Computed values

Crystal; Symmetry; Theory; Result; observed
manganese tungsten bromide (Mn₃W₂Br₁₂); No. 12; r2SCAN+U+rVV10; magnetic moment 1.24 μB per atom; -
potassium uranium sulfide (KUS₂); No. 166; r2SCANh; formation energy -1.99 eV per atom; -
manganese cobalt germanide (MnCoGe); No. 46; DFT (r2SCAN); "largest atomic moment 3.49 μB; magnetisation 1.31 T; size of the spin polarisation at Fermi level 4 %; lead of parallel spins over the best other order 111 meV per magnetic atom"; "MnCoGe (TiNiSi type, Pnma): saturation moment per atom = 1.29 μB; MnCoGe (hexagonal Ni2In-type, P63/mmc): ordered moment = 2.4 μB (for Mn, NMR)"
Pa-Al compound PaAl₄; No. 74; DFT (r2SCAN); "shear modulus 59 GPa; Young's modulus 148 GPa"; -
La-Ni-In compound La₂Ni₂In; No. 55; DFT (r2SCAN); volume 22.9 Å³ per atom; -
V-Ni-Be compound V₂Ni₃Be; No. 194; DFT (r2SCAN); volume 11.1 Å³ per atom; -
(CH₃OF)(HCl); No. 4; r2SCAN+D4; formation energy -0.81 eV per atom; -
Fe3Co3As2S; P-62m; DFT (PBE); "density 8.23 g/cm³; energy above competing phases 135 meV/atom; cohesive energy 4.44 eV/atom; states at Fermi level 0.77 per eV per atom"; -